Simulation summary

MoRuGe₄(100) surface (P2₁/m), 18.9 Å slab | PET-MAD-S 1.6 (machine-learned potential) | surface formation energy 1.27 J/m²
MgY4Rh5 (P4/mmm), neutral Rh vacancy (site 1 of 3), 40-atom cell, from the pure elements | PBEsol | ΔE_f 1.68 eV
CaCu₂GeSe₄(100) surface (I4̄2m), 15.2 Å slab | mTASK | electron affinity (EA) 2.95 eV
RaCdSbF (P4/nmm), Se incorporated on the Sb sublattice (SeSb), 1/8 substitution | r2SCAN+rVV10+SOC (remark: doubtful) | substitution energy E_sub -0.67 eV
ordered Al₂Se₀.₅S₂.₅ (Cm) | r2SCAN+D3(BJ) | mass density 2.879 g cm⁻³ | average nearest-neighbor distance 2.289 Å | lattice parameter a 18.65 Å | unit-cell parameter b 3.625 Å | c-axis length 5.922 Å | conventional-cell β 90.80 °
Pb₇S₅Se₂(110) surface (P1̄), 8.2 Å slab | SG4 (remark: doubtful: it includes the strain energy of another functional's geometry) | surface formation energy 0.41 J/m²
In₂VO₅ (Cmcm) | MACE-MPA-0 (machine-learned potential) | mean atomic volume 13.6 Å³/atom; vs observed: In2VO5 (Pnma): volume = 11.62 Å³/atom (diffraction)
Nb₂V₃Al (R3̄m), W incorporated on the vanadium sublattice (W_V), 1/12 substitution | PET-OMAD-S (machine-learned potential) | substitution energy E_sub 0.05 eV
Ti₄Nb₃VN₈ (Cm), Zr incorporated on the Ti sublattice (Zr_Ti) (site 3 of 4), 1/12 substitution | r2SCAN | substitution energy E_sub 0.28 eV
La₅IrGa₂(100) surface (Pbam), 7.9 Å slab | r2SCAN | surface formation energy 0.73 J/m²
Ba6Mg6As5PH6 (P31m) | PBEsol | harmonic mean of the directional hole effective masses 0.454 m₀ | mixing energy relative to BaMgAsH and BaMgPH in the P3m1 structure 0.442 meV per atom
PdAuAg, (100) film, about 9 Å thick (on the ordered crystal's own axes), with Cd for the outermost Ag | PBEsol | near-Fermi-level density of states (DOS, window half-width ≈ 0.2 eV) 0.401 states/eV per atom
MgMoPt₆ (P4/mmm), In incorporated on the Mg sublattice (InMg), 1/4 substitution | HISS | near-Fermi-level density of states (DOS, window half-width ≈ 0.4 eV) 0.426 states/eV per atom
Mg3Ru (I4/mmm), (100) surface, 8.2 Å film | r2SCAN | average nearest-neighbor distance 2.702 Å | film thickness measured between the outermost atomic centers 6.867 Å | shortest interatomic distance 2.583 Å
ordered Al₀.₅Ga₀.₅NbO₄ (Cm) | PBEsol (remark: doubtful) | m_e* 1.41 m₀
WRu₂Ni₂ (Fmm2) | MS2 | near-Fermi-level density of states (DOS, window half-width ≈ 0.4 eV) 1.169 states/eV per atom
Nb₅CrMn₄(101) surface (P4/mmm), 11.9 Å slab | HSEsol | calculated energy gap 0.00 eV
Nb2AlC MAX phase (P63/mmc), Bi substituting for Nb, 1 in 16 | optB88-vdW | near-Fermi-level density of states (DOS, window half-width ≈ 0.4 eV) 0.414 states/eV per atom
MgHg2Se3 (Imm2), (100) surface, 10.8 Å film | LDA | ionisation energy 5.64 eV
Cr₂Rh₃ (I4/mmm), neutral He interstitial defect (Heᵢ), 25-atom supercell, Cr-rich conditions | PBEsol | ΔE_f 4.28 eV
Ba₂SrCd₆N₆ (P3̄1m) | HSE06 (remark: doubtful: it includes the strain energy of another functional's geometry) | mixing energy relative to SrCd₂N₂ and BaCd₂N₂ in the P3̄m1 structure 7.496 meV per atom
Au5AgGa2 (I4/mcm), Pd substituting for Ag, 1 in 4 | HSE06 | substitution energy E_sub -0.44 eV
HfTiZnGa(100) surface (I4̄m2), 6.2 Å slab | HSE06 | near-Fermi-level density of states (DOS, window half-width ≈ 0.2 eV) 0.619 states/eV per atom
ordered Sn₀.₂₅Si₀.₂₅Ge₀.₅ (Pmc2₁), neutral Ge vacancy defect (VGe) (site 1 of 2), 32-atom simulation cell | r2SCAN | mean outward relaxation of the nearest neighbours around the defect -0.264 Å | greatest distance moved by any host atom 0.487 Å